SevenNet-l3i5 (machine-learned potential) predicts that S-site Te in chalcopyrite CuInS$_2$ (1/16 substitution) has a substitution energy of 0.68 eV.

DFT-PBEsol predicts that Ga substituting for Zn (site 3 of 5) in 15R-ZnS in R3m (20% Ga) has a computed widest gap near the Fermi level of 1.136 eV and a computed gap between filled and empty levels of 0.000 eV. As measured, undoped ZnS (phase not stated) has a band gap of 3.68 eV (300 K, direct).

DFT-PBEsol gives a neutral O vacancy (site 6 of 6) in MgZn$_2$O$_3$ in P3m1 (36-atom supercell, referenced to the pure elements) a defect formation energy of 3.83 eV.

DFT-r2SCAN gives HfTi$_2$VO$_8$ in Pm a lattice constant a of 6.022 Å, a lattice constant b of 3.792 Å and a lattice constant c of 9.034 Å.

DFT-r2SCAN predicts that GaBSb$_2$ (11$\bar{2}$0) in R3m (slab thickness = 4.0 Å) has an electron affinity of 4.10 eV.

SevenNet-l3i5 (machine-learned potential) gives rutile-type ZrO$_2$ (001) (slab thickness = 6.5 Å) a surface energy of 1.28 J/m2. Experiment gives ZrO2 (amorphous) a mean surface energy of 0.7 J/m² (surface enthalpy, derived from experimental data).

RPBE gives B1 ScN a density of states within about 0.2 eV of the Fermi level of 0.021 states/eV per atom.

DFT (LDA) predicts that ε-Ti$_2$N (100) (slab thickness = 12.4 Å) has a density of states within about 0.2 eV of the Fermi level of 0.893 states/eV per atom.

DFT-PBEsol predicts that zinc-blende InN (110) (slab thickness = 14.1 Å) has a surface energy of 1.46 J/m2.

DFT-HSE06 predicts that Cd$_2$SeTe (11$\bar{2}$0) in P3m1 (slab thickness = 4.5 Å) has a computed smallest direct gap of 2.948 eV.

DFT-PBEsol predicts that Ga substituting for Au (site 1 of 3) in Au3CuSn4 in P2/m (8.33% Ga) (remark: doubtful: the k-mesh, or the interpolation on it, may be too coarse) has a density of states within about 0.4 eV of the Fermi level of 0.360 states/eV per atom.

PW91 predicts that AlSb (110) (slab thickness = 8.8 Å) has an ionization energy of 4.76 eV. Experiment gives it an ionisation energy of 5.22 eV ((110) face).

PET-OMat-S (machine-learned potential) predicts that a neutral In antisite on the Ga site in InGaAs$_2$ in P3m1 (36-atom supercell, referenced to the pure elements) has a defect formation energy of 0.10 eV.

DFT (LDA) predicts that an atomically thin sheet of orthorhombic GeSe (4-layer) has an electron affinity of 3.94 eV. Measurements on GeSe (Pnma) find an electron affinity of 4.27 eV (ionisation energy less the band gap).

SCAN predicts that BeZnO$_2$ (110) in I$\bar{4}$2d (slab thickness = 9.0 Å) has an ionization energy of 6.63 eV.

DFT-r2SCAN predicts that a sheet of GeS has an electron affinity of 3.04 eV.

r2SCAN+rVV10 gives Mo-site Al (site 4 of 4) in Mo$_2$S$_2$SeTe in P3m1 (1/12 substitution) a substitution energy of 2.34 eV.

rSCAN gives the (110) surface of LiH in Fm-3m (7.0 Å film) (remark: doubtful: it includes the strain energy of another functional's geometry) a surface energy of 0.79 J/m2.

Stillinger-Weber (force field) predicts that Hg$_6$SeTe$_5$ (010) in Cm (slab thickness = 6.8 Å) has a surface energy of 0.43 J/m2.

DFT-PBEsol predicts that the (001) surface of HfO2 in Pbca (15.3 Å film) has an electron affinity of 3.55 eV. Experimentally, HfO2 (phase not stated) has an electron affinity of 2.5 eV.

DFT-PBE predicts that a neutral Rh vacancy in cubic Laves phase YRh$_2$ (simulation box of 24 atoms) has a density of states within about 0.4 eV of the Fermi level of 0.738 states/eV per atom.

PBE0 gives InAlS$_3$ in R$\bar{3}$ a computed widest gap near the Fermi level of 2.999 eV and a computed gap between filled and empty levels of 2.999 eV.

DFT-PBEsol predicts that ThHg$_2$ (11$\bar{2}$0) in P6$_3$/mmc (slab thickness = 4.8 Å) has a density of states within about 0.4 eV of the Fermi level of 1.194 states/eV per atom.

revPBE gives Ni$_4$CuAuIn$_6$ in Immm a computed band gap of 0.00 eV.

DFT-PBE predicts that Sn$_2$F$_3$I (110) in Cmcm (slab thickness = 12.2 Å) has an electron affinity of 2.61 eV.

rev-vdW-DF2 gives a sheet of Sn2SSe in P21/m (2 layers) an ionization energy of 4.60 eV.

PET-OMat-S (machine-learned potential) gives TiCuAl$_3$ (11$\bar{2}$0) in P3m1 (slab thickness = 8.3 Å) a surface energy of 1.25 J/m2.

r2SCAN+D3(BJ) predicts that a neutral Bi vacancy (next to 6 S) in Bi$_2$Sb$_2$S$_3$Te$_3$ in Cm (30-atom supercell, referenced to the pure elements) has a defect formation energy of 2.56 eV.

MS2 gives Co$_3$AlFe$_2$ in P$\bar{3}$m1 a computed band gap of 0.00 eV.

GFN1-xTB (tight binding) gives neutral interstitial Cu in Cu (27-atom supercell, referenced to the pure elements) a defect formation energy of 2.23 eV.

DFT-HSE06 predicts that Ge-site As (next to 4 Si) in Si$_3$Ge$_2$Sn in P3m1 (+1% biaxial strain in the (0001) plane (indexed on the ordered cell), 1 in 8) (remark: doubtful) has a net spin moment of the cell of 0.000 μB and a largest spin moment on one atom of 0.005 μB.

DFT-PBEsol predicts that neutral interstitial O in CoZnO$_2$ in P$\bar{4}$m2 (32-atom supercell, referenced to the pure elements) has a defect formation energy of -0.73 eV.